Calculated properties

- o-Hf0.5Zr0.5O2 (Pca2₁, polar), (111) film at -1% biaxial strain, one quasi-random Hf16Zr16O64 cell: DFT (LDA) (remark: not checked against measurements) lattice constant a 5.173 Å, lattice constant b 4.980 Å, lattice constant c 4.998 Å
- layered hexagonal phase of AlN with a scandium cation fraction of 41.7%, constrained to stay flat, clamped to the wurtzite phase's (0001) plane at 0% biaxial strain, one quasi-random Al28Sc20N48 cell: r²SCAN+rVV10 (remark: not checked against measurements) lattice constant a 3.308 Å, lattice constant c 4.486 Å
- rock-salt CaO, stress-free, space group Fm-3m, pseudocubic axes a ≤ b ≤ c: DFT-PBEsol lattice constant a 4.764 Å, lattice constant b 4.764 Å, lattice constant c 4.764 Å, volume per formula unit 27.03 Å³
- w-AlN:B with B at 8.33% of cation sites, filling adjacent (0001) cation layers successively, stress-free, Al44B4N48 cell: DFT-r2SCAN (remark: not checked against measurements) lattice constant a 3.075 Å, lattice constant c 4.909 Å
- yttrium-doped Hf0.5Zr0.5O2 in the polar Pca2_1 phase, Y on 12.5% of cation sites with compensating V_O on 3.12% of O sites, (111) film at 0% biaxial strain, one quasi-random Hf14Zr14Y4O62 cell: DFT (LDA) (remark: not checked against measurements) lattice constant a 5.188 Å, lattice constant b 5.042 Å, lattice constant c 5.085 Å
- GaN (wurtzite), Mg content 25% and W content 8.33% of cation sites, stress-free, one quasi-random Ga32Mg12W4N48 cell: r²SCAN+rVV10 (remark: not checked against measurements) lattice constant a 3.251 Å, lattice constant c 5.213 Å
- D022 NbPd3: DFT-PBEsol lattice constant a 3.878 Å, lattice constant c 7.964 Å [expt.: a = 3.895, c = 7.913 Å (D022)]
- Bi2CoHf6 in P-62m: DFT-r2SCAN lattice constant a 7.807 Å, lattice constant c 3.620 Å [expt.: a = 7.778, c = 3.626 Å (polycrystal, powder XRD)]
- cobalt monosilicide (CoSi) in P2_13: DFT-r2SCAN lattice constant a 4.384 Å [expt.: a = 4.438 Å (B20 (FeSi type))]
- rutile TiO2 with 2 Al for Ti and 1 O vacancy in 16 formula units, lowest arrangement found, (101) film strained 50% of the way to the lattice of MoO2, space group P1, the ideal rutile cell's axes: DFT-PBEsol (remark: not checked against measurements; the rutile cell can't hold a distortion that may lower it; for one orientation of the dopants) lattice constant a 4.598 Å, lattice constant b 4.713 Å, lattice constant c 2.918 Å, volume per formula unit 31.60 Å³, largest deviation of a cell angle from 90° 1.5 degrees
- planar-constrained hexagonal h-GaN with 16.7% of the cations replaced by Zn and 8.33% by Ta, stress-free, one quasi-random Ga36Zn8Ta4N48 cell: r²SCAN+rVV10 (remark: not checked against measurements) lattice constant a 3.348 Å, lattice constant c 4.658 Å
- ZrO2 in the polar orthorhombic Pca2_1 structure with Al replacing 6.25% and Ce replacing 3.12% of the cations, charge-balanced by vacancies on 1.56% of the O sites, stress-free, one quasi-random Zr29Al2CeO63 cell: DFT-PBEsol (remark: not checked against measurements) lattice constant a 5.250 Å, lattice constant b 5.047 Å, lattice constant c 5.059 Å
- Al0.75Sc0.25N in the flat-layer P6_3/mmc-type hexagonal structure (planarity imposed), cation sites 6.25% occupied by Hf and 2.08% vacant for charge neutrality, stress-free, one quasi-random Al32Sc12Hf3N48 cell: DFT-PBEsol (remark: not checked against measurements) lattice constant a 3.430 Å, lattice constant c 4.287 Å
- CsCl-type nickel monoaluminide: DFT-PBEsol lattice constant a 2.8621 Å [expt.: a = 2.88 Å]
- Ti2Ni-type CoHf2: DFT-r2SCAN lattice constant a 11.963 Å [expt.: a = 12.104 Å (Ti2Ni type)]
- anatase TiO2 with 1 Al for Ti and 1 interstitial H in 8 formula units, lowest arrangement found, stress-free, space group P1, the ideal anatase cell's axes a ≤ b: DFT-PBEsol (remark: not checked against measurements) lattice constant a 3.757 Å, lattice constant b 3.765 Å, lattice constant c 9.521 Å, volume per formula unit 33.66 Å³, largest deviation of a cell angle from 90° 0.3 degrees
- wurtzite Ga0.75Sc0.25N with La on 16.7% of the cation sites, stress-free, one quasi-random Ga28Sc12La8N48 cell: DFT-PBEsol (remark: not checked against measurements) lattice constant a 3.411 Å, lattice constant c 5.306 Å
- Al3Ni5 in Cmmm, axes c < a < b: DFT-r2SCAN lattice constant a 6.577 Å, lattice constant b 7.402 Å, lattice constant c 3.728 Å
- ZrSi2-type Ge2Lu: DFT-r2SCAN lattice constant a 3.9479 Å, lattice constant b 15.8008 Å, lattice constant c 3.8399 Å
- polar Pca2₁ phase of HfO2 with 6.25 cat.% Si, (111) film at +1% biaxial strain, one quasi-random Hf30Si2O64 cell: DFT-PBEsol (remark: not checked against measurements) lattice constant a 5.298 Å, lattice constant b 4.996 Å, lattice constant c 5.019 Å
- SrHfO3 (perovskite, 8 f.u. cell, 1 La in place of Sr, 1 N in place of O), lowest arrangement found, stress-free, space group Pm, pseudocubic axes a ≤ b ≤ c: r²SCAN+rVV10 (remark: not checked against measurements) lattice constant a 4.073 Å, lattice constant b 4.074 Å, lattice constant c 4.089 Å, volume per formula unit 67.84 Å³, mean bond angle at the anions that join octahedra 156.5 degrees, largest deviation of a cell angle from 90° 0.4 degrees
- wurtzite Al0.75Sc0.25N with Si on 2.08% of the cation sites and C on 2.08% of the anion sites, stress-free, one quasi-random Al35Sc12SiCN47 cell: r²SCAN+rVV10 (remark: not checked against measurements) lattice constant a 3.221 Å, lattice constant c 4.994 Å
- rutile-structured TiO2 with Al-for-Ti and F-for-O substitutions (1 and 1, respectively, per 8-f.u. supercell), lowest arrangement found, (110) film clamped to the lattice of SnO2, space group P1, the ideal rutile cell's axes a ≤ b: r²SCAN+rVV10 (remark: not checked against measurements) lattice constant a 4.568 Å, lattice constant b 4.591 Å, lattice constant c 3.201 Å, volume per formula unit 33.50 Å³, largest deviation of a cell angle from 90° 3.3 degrees
- NbS2Sn in P6_3/mmc: DFT-r2SCAN lattice constant a 3.346 Å, lattice constant c 17.431 Å [expt.: a = 3.324, c = 17.37 Å (diffraction)]